Calculated properties

## WPt [P4/nmm]
rSCAN results
volume: 15.5 Å3/atom

## NbSi2 [Cmcm, no. 63]
MS-PBEl results
volume: 14.9 Å3/atom
observed: NbSi2 (P6222): volume = 14.60 Å³/atom (diffraction)